DFT results

chalcopyrite-type ZnSiP₂, Rh(Si) center, 1 out of 8 / hybrid DFT (HSE06) / theoretical largest Eg near the Fermi energy: 0.511 eV / theoretical occupied-unoccupied gap: 0.000 eV / total spin moment per cell: 1 μ_B / largest atomic spin magnetic moment: 0.416 μ_B [observed: ZnSiP2 (chalcopyrite, I-42d): band gap 2.1 eV (earlier experiments on single crystals)]
Ta₄Ir₅Zn (P4/mmm) / DFT (r2SCAN) / mean atomic volume: 15.4 Å³/atom
Li2H6PtO6 (P-3), sheet, 2 layers / DFT-LDA / E_vac − E_VBM: 4.55 eV
BaAl4 (I4/mmm), under -1.5% of biaxial strain in the (001) plane / DFT (PBEsol) / DOS within ~0.4 eV of EF: 0.306 states/eV per atom
antiperovskite Ba₃SnO, Cl(O) center, 1 out of 8 / DFT (r2SCAN) / unit cell dimension a: 5.528 Å / average bond length at the dopant site (6 nearest neighbors): 3.010 Å / ΔV/V (per-atom volumes): 3.398 %
α-Cr, Y(Cr) center, 1 out of 32 / PET-OMat-S (machine-learned potential) / energy of substitution: 3.65 eV
Fe₂PtNi₄ (Cm), (010) facet, 5.1 Å thick film / DFT (PBEsol) / DOS within ~0.2 eV of EF: 1.235 states/eV per atom / spin polarisation near the Fermi level: -69.31 % / largest atomic spin magnetic moment: 3.081 μ_B
Sc4SbTeS3 (Cm) / SG4 (remark: doubtful: it includes the strain energy of another functional's geometry) / excess enthalpy over a mechanical mixture of C2/m Sc₄SbTe₄ and C2/m Sc₄SbS₄: 4.692 meV/atom
CdIn₂GeO₆ (R3), Neᵢ⁰ center, 40-atom simulation cell, with respect to the elemental phases / r2SCAN+rVV10 (remark: doubtful: it includes the strain energy of another functional's geometry) / E_f: 2.11 eV
BaPb₃ (R3̄m), (0001) facet, 5.7 Å thick film / DFT (PBEsol) (remark: doubtful) / DOS within ~0.2 eV of EF: 0.465 states/eV per atom
beta′-MoO₃ (P2₁/c), Rh(Mo) center (site 2 of 2), 1 out of 8 / DFT (PBEsol) / unit cell dimension a: 7.311 Å / lattice parameter b: 7.463 Å / lattice parameter c: 10.53 Å / average bond length at the dopant site (6 nearest neighbors): 1.921 Å / ΔV/V (per-atom volumes): -3.702 %
InGa₂B₂P₅ (R3m), (112̄0) facet, 5.4 Å thick film / DFT-LDA (remark: doubtful: it includes the strain energy of another functional's geometry) / surface energy: 0.61 J/m²